{"compound": "InMgO2", "space_group": "Pnnm", "method": "DFT-r2SCAN", "theoretical least direct gap [eV]": 2.45}
{"compound": "Mo6V3LiN12", "space_group": "P21/c", "method": "DFT-PBEsol", "net moment [μB/atom]": 0.1}
{"compound": "MnP2", "space_group": "Pnnm", "system": "double counting: fixed, bands: r2scan, kelvin: 600", "method": "r²SCAN+DMFT at 600 K with a fixed double counting, paramagnetic", "paramagnet's gap by DMFT [eV]": 0.0, "paramagnet's largest lasting local moment along one axis by DMFT [μB]": 0.95, "largest instantaneous local moment along one axis by DMFT [μB]": 1.99}
{"compound": "ZrAl2SrO6", "space_group": "P-1", "method": "DFT-r2SCAN", "volume [Å³/atom]": 13}
{"compound": "CrAlScFeTe6", "space_group": "P-1", "method": "r²SCAN+rVV10", "energy of formation [eV/atom]": -0.6}
{"compound": "In3Lu2P5", "space_group": "Cmc21", "method": "r²SCAN+rVV10", "volume [Å³/atom]": 22}
{"compound": "FeNiCs2O4", "space_group": "P21/c", "method": "r²SCAN+U", "theoretical least direct gap [eV]": 2.00}
{"compound": "pyrite-type MgTe2", "space_group": "Pa-3", "method": "r²SCAN+rVV10", "volume [Å³/atom]": 29, "expt.": "volume 28.89 Å³/atom (diffraction)"}